* cotunnite-type CaH2 (Pnma): r²SCAN+rVV10 atomic volume 11.7 Å3/atom [measured: volume 12.25 Å³/atom (150 K, diffraction)]